| Crystal | Space group | System | Method | Cell volume per atom [Å³ per atom] | experimental value |
|---|---|---|---|---|---|
| cubic ZrO2 | Fm-3m | at 5 GPa | DFT (PBEsol) | 10.6 | ZrO2 (Fm-3m) at ambient pressure: volume 11.34 Å³/atom (diffraction) |
| AuCu₃ | P-6m2 | - | MACE-MPA-0 (machine-learned potential) | 14.0 | AuCu3 (Pm-3m): volume 13.08 Å³/atom (diffraction) |
| TiMoN₂ | P-6 | ε_biax = +4.5% in the (0001) plane | DFT (PBEsol) | 11.0 | - |
| hexagonal-diamond Ge | P6₃/mmc | - | GFN1-xTB (tight binding) | 24.3 | Ge (Fd-3m): volume 22.64 Å³/atom (298 K, diffraction) |
| LiBa₆Sc | P-6m2 | - | PET-MAD-S 1.6 (machine-learned potential) | 50.4 | - |
| K₃LiCr₂O₈ | P-3m1 | - | DFT (PBE) | 15.6 | - |
| Ba2NCl | R-3m | - | DFT-LDA | 25.9 | - |
| GaB₃P₄ | P-43m | - | PBE+D3(BJ) | 13.6 | - |
| ScGe₂SbTe₅ | P3m1 | at p = 2 GPa | rev-vdW-DF2 | 27.9 | - |
| SrSi₂Ge | P4/mmm | at p = 0.5 GPa | DFT (PBE) | 20.7 | - |
| TaHfMoC₃ | P3m1 | - | DFT (PBEsol) | 11.0 | - |
| KLaPt₂Sb₂ | Pmm2 | ε_biax = -1.5% in the (001) plane | DFT (PBE) | 26.6 | - |